DFT results

Within PET-OMat-S (machine-learned potential), zinc-blende cadmium monosulfide [#216] is found to have a Hill-averaged shear modulus GH of 18.56 GPa, a Hill Young's modulus EH of 49.91 GPa, an elastic stiffness c11 of 68.02 GPa, an elastic stiffness c12 of 46.44 GPa, an elastic stiffness c44 of 26.67 GPa and a Poisson's ratio (Hill) of 0.345. In experiments on CdS (P63mc), the Poisson's ratio is 0.364 (isotropic average of measured elastic constants). In experiments on CdS (hexagonal, P63mc), the shear modulus is 15 GPa (polycrystal, 293 K) and the Young's modulus is 42 GPa (polycrystal, 293 K).
Within EAM (force field), Co2 Fe3 Ni1 [#164] is found to have a Hill-averaged shear modulus GH of 59.23 GPa, a Hill Young's modulus EH of 158.9 GPa, an elastic stiffness c11 of 294.2 GPa, an elastic stiffness c12 of 120.9 GPa, an elastic stiffness c13 of 86.88 GPa and an elastic stiffness c33 of 330.0 GPa.
KYMo2O6 [P4/mmm] was studied in MACE-MPA-0 (machine-learned potential), where its Hill-averaged shear modulus GH equals 57.86 GPa, its Hill Young's modulus EH equals 154.3 GPa, its elastic stiffness c11 equals 213.0 GPa, its elastic stiffness c12 equals 109.1 GPa, its elastic stiffness c13 equals 115.0 GPa and its elastic stiffness c33 equals 306.6 GPa.
Within PET-MAD-S 1.6 (machine-learned potential), Al5GaSb6 [P31m] is found to have a Hill-averaged shear modulus GH of 27.78 GPa, a Hill Young's modulus EH of 70.60 GPa, an elastic stiffness c11 of 93.13 GPa, an elastic stiffness c12 of 36.19 GPa, an elastic stiffness c13 of 24.01 GPa and an elastic stiffness c33 of 106.8 GPa.
tellurium [#152] was studied in DFT-LDA, where its Hill-averaged shear modulus GH equals 25.14 GPa, its Hill Young's modulus EH equals 62.33 GPa, its elastic stiffness c11 equals 59.73 GPa, its elastic stiffness c12 equals 15.10 GPa, its elastic stiffness c13 equals 35.80 GPa and its elastic stiffness c33 equals 89.36 GPa. As measured, it has a shear modulus of 15.5 GPa (trigonal, polycrystal, 293 K), a Young's modulus of 41 GPa, a C11 of 34.4 GPa (trigonal, single crystal, 298 K), a C12 of 9 GPa (single crystal, 293 K, ultrasonic), a C13 of 25.7 GPa (single crystal) and a C33 of 72.2 GPa (trigonal, adiabatic).
Within PET-OMat-S (machine-learned potential), normal spinel dimagnesium titanate is found to have a Hill-averaged shear modulus GH of 71.72 GPa, a Hill Young's modulus EH of 185.3 GPa, an elastic stiffness c11 of 227.1 GPa, an elastic stiffness c12 of 109.2 GPa, an elastic stiffness c44 of 81.77 GPa and a Poisson's ratio (Hill) of 0.292.
Within r2SCAN meta-GGA, elemental rhodium [#227] (remark: doubtful) is found to have a Hill-averaged shear modulus GH of 60.89 GPa, a Hill Young's modulus EH of 167.4 GPa, an elastic stiffness c11 of 295.0 GPa, an elastic stiffness c12 of 186.5 GPa, an elastic stiffness c44 of 65.77 GPa and a Poisson's ratio (Hill) of 0.375. Experimentally, Rh (Fm-3m) has a shear modulus of 150 GPa (298 K), a Young's modulus of 379 GPa (293 K, low reliability) and a Poisson's ratio of 0.27.
W2S3Te [Imm2] was studied in MACE-MPA-0+D3(BJ) (machine-learned potential), where its Hill-averaged shear modulus GH equals 32.23 GPa, its Hill Young's modulus EH equals 81.64 GPa and its Poisson's ratio (Hill) equals 0.267.
VTi3Si8 [Amm2] was studied in PET-MAD-S 1.6 (machine-learned potential), where its Hill-averaged shear modulus GH equals 102.6 GPa, its Hill Young's modulus EH equals 245.5 GPa, its Poisson's ratio (Hill) equals 0.196, its polycrystalline longitudinal sound velocity equals 8.018 km s⁻¹, its vt (polycrystal) equals 4.929 km s⁻¹ and its θD from elastic constants equals 676.2 K.
Within PET-OMat-S+D3(BJ) (machine-learned potential), half-Heusler TaRuSb is found to have a Hill-averaged shear modulus GH of 58.94 GPa, a Hill Young's modulus EH of 161.8 GPa, an elastic stiffness c11 of 286.8 GPa, an elastic stiffness c12 of 173.7 GPa, an elastic stiffness c44 of 60.61 GPa and a Poisson's ratio (Hill) of 0.372.
rock-salt zinc monoxide was studied in DFT (PBE), where its Hill-averaged shear modulus GH equals 61.86 GPa, its Hill Young's modulus EH equals 165.0 GPa, its elastic stiffness c11 equals 219.9 GPa, its elastic stiffness c12 equals 138.4 GPa and its elastic stiffness c44 equals 81.86 GPa. As measured, ZnO (hexagonal, P63mc) has a Young's modulus of 122 GPa (polycrystal, 293 K). As measured, ZnO (zincite, P63mc) has a shear modulus of 44.2 GPa (polycrystal, 298 K, 99% dense, ultrasonic interferometry).
Within Stillinger-Weber (force field), ordered Zn0.5Hg0.5Te [#156] is found to have a Hill-averaged shear modulus GH of 17.11 GPa, a Hill Young's modulus EH of 45.87 GPa, an elastic stiffness c11 of 77.74 GPa, an elastic stiffness c12 of 38.60 GPa, an elastic stiffness c13 of 32.91 GPa and an elastic stiffness c33 of 69.36 GPa.
HgZn2SeTe2 [P3m1] was studied in DFT (PBEsol), where its Hill-averaged shear modulus GH equals 20.01 GPa, its Hill Young's modulus EH equals 53.02 GPa, its elastic stiffness c11 equals 81.61 GPa, its elastic stiffness c12 equals 36.73 GPa, its elastic stiffness c13 equals 32.16 GPa and its elastic stiffness c33 equals 89.41 GPa.
gallium(III) antimonide was studied in PET-MAD-S 1.6 (machine-learned potential), where its Hill-averaged shear modulus GH equals 28.52 GPa, its Hill Young's modulus EH equals 71.58 GPa, its elastic stiffness c11 equals 74.37 GPa, its elastic stiffness c12 equals 35.79 GPa and its elastic stiffness c44 equals 37.08 GPa. When it is measured, the shear modulus is 34 GPa (polycrystal, 298 K), the Young's modulus is 76 GPa (sphalerite), the C11 is 88.42 GPa (zincblende, 298 K), the C12 is 40.23 GPa (single crystal, 300 K) and the C44 is 43.4 GPa.
Within PET-OMat-S (machine-learned potential), Mn4SnN4 [P-43m] is found to have a Hill-averaged shear modulus GH of 22.15 GPa, a Hill Young's modulus EH of 62.23 GPa, an elastic stiffness c11 of 183.7 GPa, an elastic stiffness c12 of 70.85 GPa and an elastic stiffness c44 of 10.43 GPa.
Within r2SCAN meta-GGA, Cu2 S2 Sr1 [#139] (using the BaCu2S2 cell parameters) is found to have a Hill-averaged shear modulus GH of 15.17 GPa, a Hill Young's modulus EH of 41.65 GPa, an elastic stiffness c11 of 120.1 GPa, an elastic stiffness c12 of 6.16 GPa and an elastic stiffness c13 of 32.66 GPa.
Al5 Ti2 W1 [#25] was studied in PET-OMAD-S (machine-learned potential), where its Hill-averaged shear modulus GH equals 72.24 GPa and its Hill Young's modulus EH equals 181.2 GPa.
Within SevenNet-l3i5 (machine-learned potential), Al1 Ga2 Sb3 [#119] is found to have a Hill-averaged shear modulus GH of 17.07 GPa, a Hill Young's modulus EH of 43.38 GPa, an elastic stiffness c11 of 56.69 GPa, an elastic stiffness c12 of 14.61 GPa, an elastic stiffness c13 of 23.21 GPa and an elastic stiffness c33 of 48.22 GPa.
Within DFT (PBEsol), Hf1 O6 Si1 Sr2 [#225] is found to have a Hill-averaged shear modulus GH of 120.3 GPa, a Hill Young's modulus EH of 299.9 GPa, an elastic stiffness c11 of 351.9 GPa, an elastic stiffness c12 of 119.6 GPa and an elastic stiffness c44 of 123.2 GPa.
Within PET-OMAD-S (machine-learned potential), C1 N2 Nb1 W2 [#187] is found to have a Hill-averaged shear modulus GH of 203.7 GPa, a Hill Young's modulus EH of 511.2 GPa, an elastic stiffness c11 of 584.1 GPa, an elastic stiffness c12 of 207.8 GPa, an elastic stiffness c13 of 211.7 GPa and an elastic stiffness c33 of 708.1 GPa.
Within r2SCAN meta-GGA, dicesium sodium yttrium hexachloride [#225] is found to have a Hill-averaged shear modulus GH of 12.91 GPa, a Hill Young's modulus EH of 32.47 GPa, an elastic stiffness c11 of 45.22 GPa, an elastic stiffness c12 of 10.86 GPa and an elastic stiffness c44 of 10.65 GPa.
Within PET-OMAD-S (machine-learned potential), Ag1 Mo6 Pt1 [#200] is found to have a Hill-averaged shear modulus GH of 90.60 GPa, a Hill Young's modulus EH of 242.9 GPa, an elastic stiffness c11 of 448.3 GPa, an elastic stiffness c12 of 156.9 GPa and an elastic stiffness c44 of 65.27 GPa.
ordered Ge1.5Si1.5N4 [#146] was studied in PET-OMAD-S (machine-learned potential), where its Hill-averaged shear modulus GH equals 115.8 GPa, its Hill Young's modulus EH equals 296.1 GPa, its elastic stiffness c11 equals 410.7 GPa, its elastic stiffness c12 equals 142.6 GPa, its elastic stiffness c13 equals 114.0 GPa and its elastic stiffness c33 equals 444.1 GPa.
InSb [F-43m] (on the lattice of GaSb) was studied in DFT-LDA, where its Hill-averaged shear modulus GH equals 19.21 GPa, its Hill Young's modulus EH equals 54.38 GPa, its elastic stiffness c11 equals 122.4 GPa, its elastic stiffness c12 equals 99.68 GPa and its elastic stiffness c44 equals 27.33 GPa. In experiments on unstrained InSb (ZnS type, F-43m), the C11 is 67.2 GPa (single crystal, adiabatic) and the C12 is 36.7 GPa (single crystal, adiabatic). In experiments on unstrained InSb (cubic ZnS structure, F-43m), the C44 is 30.2 GPa. In experiments on unstrained InSb (zincblende, F-43m), the shear modulus is 24.2 GPa (isotropic polycrystal average) and the Young's modulus is 61.9 GPa (isotropic polycrystal average).